DFT results

rhombohedral CSi₃ (R3m, No. 160)
functional: CHGNet 0.3.0 (machine-learned potential)
remark: without LO-TO splitting
maximum zone-center phonon frequency (no LO-TO splitting): 679 cm^-1

tetragonal Ca₂AlTaO₆ (I4/m, No. 87), -3% uniaxial strain along [100]
functional: PBEsol
theoretical lowest direct band-gap energy E_dir: 3.965 eV

rhombohedral ordered Mg₀.₅Zn₀.₅Se (R3̄m, No. 166)
functional: PBE
remark: doubtful: the cell is unstable against strain in DFT
elastic stiffness c11: 104.1 GPa
elastic stiffness c12: 55.35 GPa
elastic stiffness c13: 37.02 GPa
elastic stiffness c33: 122.2 GPa
elastic stiffness c44: 13.54 GPa

TaNb3As2Bi2 (Cm)
functional: PBEsol
shortest Ta nearest-neighbour distance: 2.571 Å
maximum distance from Ta to its first-shell neighbors: 2.896 Å

rhombohedral Li₂NbBiO₆ (R3̄, No. 148)
functional: PBE
frequency of the lowest Γ-point optical mode (negative values denote imaginary frequencies): 116.3 cm^-1

trigonal Cu₃In₂AlO₆ (P3̄m1, No. 164), -1% biaxial strain in the (10-10) plane
functional: SevenNet-l3i5 (machine-learned potential)
atomic volume: 12.7 Å³ per atom

Ba2PbSnO6 (P4/mmm)
functional: PW91
frequency of the lowest Γ-point optical mode (negative values denote imaginary frequencies): 59.39 cm^-1

orthorhombic ordered Hf₀.₂₅Zr₀.₂₅Ti₀.₅N (Pmmm, No. 47), +1.6% biaxial strain in the (010) plane
functional: PBE
theoretical band-gap energy: 0.00 eV

GeSi5 (Pmma)
functional: r²SCAN
theoretical band-gap energy: 0.76 eV

Hg2SSe (R3m)
functional: MACE-MPA-0 (machine-learned potential)
frequency of the lowest Γ-point optical mode (negative values denote imaginary frequencies): 22.68 cm^-1

orthorhombic ordered Ge₀.₂₅Sn₀.₇₅O₂ (Cmmm, No. 65)
functional: PBE
calculated density: 6.491 g/cm3
⟨d_NN⟩: 1.996 Å
lattice parameter along the a axis: 6.695 Å
b lattice parameter: 6.725 Å
lattice parameter c: 6.328 Å
average Sn-site bond length (6 nearest neighbors): 2.085 Å

orthorhombic Ta₃VO₁₀ (Amm2, No. 38)
functional: PET-MAD-S 1.6 (machine-learned potential)
frequency of the lowest Γ-point optical mode (negative values denote imaginary frequencies): -101.8 cm^-1

monoclinic Zr₃TaS₈ (P2/m, No. 10)
functional: PBE
theoretical band-gap energy: 0.00 eV

tetragonal Cs₂PbHgBr₆ (P4/mmm, No. 123)
functional: SevenNet-0 (machine-learned potential)
bulk modulus K: 21 GPa

trigonal SnZn₅S₆ (P3m1, No. 156)
functional: PBE
calculated density: 4.033 g/cm3
⟨d_NN⟩: 2.385 Å
lattice parameter along the a axis: 3.869 Å
lattice parameter c: 20.26 Å
average Sn-site bond length (4 nearest neighbors): 2.794 Å

orthorhombic NiSn₄ (Ccce, No. 68)
functional: r²SCAN
remark: doubtful: it includes the strain energy of another functional's geometry
formation energy: -0.01 eV per atom

monoclinic PbGe₂SiS₅ (Cm, No. 8)
functional: GLLB-SC
electron effective mass: 0.53 mₑ

Mg (C2/m)
functional: revPBE
remark: doubtful: it includes the strain energy of another functional's geometry
energy difference ΔE with respect to the P63/mmc phase: -6.29 meV/atom

L10 FePt, at 10 GPa
functional: PBEsol
lattice parameter along the a axis: 2.650 Å
lattice parameter c: 3.667 Å
calculated density: 16.18 g/cm3
⟨d_NN⟩: 2.622 Å
average Pt-site bond length (12 nearest neighbors): 2.631 Å
observed: FePt (P4/mmm) at ambient pressure: a = 2.722, c = 3.7 Å; FePt (tetraferroplatinum, tetragonal, P4/mmm) at ambient pressure: density 15.16 g/cm³

monoclinic YSc₂InN₄ (P2/m, No. 10)
functional: r²SCAN
atomic volume: 12.6 Å³ per atom

hexagonal Ni (P6₃/mmc, No. 194)
functional: PBEsol
calculated density: 9.376 g/cm3
⟨d_NN⟩: 2.448 Å
lattice parameter along the a axis: 2.448 Å
lattice parameter c: 8.013 Å
average Ni-site bond length (12 nearest neighbors): 2.450 Å
observed: Ni (α): density 8.9 g/cm³ (293 K)

hexagonal AuBi₂ (P6/mmm, No. 191)
functional: PBE
formation energy: 0.21 eV per atom

rhombohedral CrNiPt₂Cd₂ (R3m, No. 160)
functional: PET-OMat-S (machine-learned potential)
remark: not the ground state; without LO-TO splitting
maximum zone-center phonon frequency (no LO-TO splitting): 169 cm^-1

trigonal ordered Sc₀.₅Ga₀.₅N (P3m1, No. 156), on the lattice of InGaN2
functional: PBEsol
remark: without LO-TO splitting
maximum zone-center phonon frequency (no LO-TO splitting): 587 cm^-1